Formula; Symmetry; System; observed; Functional; Result
SrCuSF(100) surface; P4/nmm; 17.5 Å film; bulk SrCuSF (P4/nmm): band gap 3.1 eV; SG4; calculated band gap E_g 1.48 eV
Ca4IrZn; C2/c; -; -; PBEsol; electronic DOS in a window of about ±0.4 eV centered on the Fermi energy 0.612 states/eV per atom
Ti2PdSi2; P4/mbm; -; -; MACE-MPA-0 (machine-learned potential); "Hill-averaged shear modulus G_H 70.59 GPa; Hill-averaged Young's modulus 182.5 GPa; c11 217.4 GPa; c12 86.14 GPa; c13 126.2 GPa; c33 211.4 GPa"
SbTe; P-3m1; -; a = 4.26, c = 23.9 Å (BiSe type); r²SCAN+D3(BJ); "lattice parameter a 4.297 Å; c lattice constant 24.18 Å"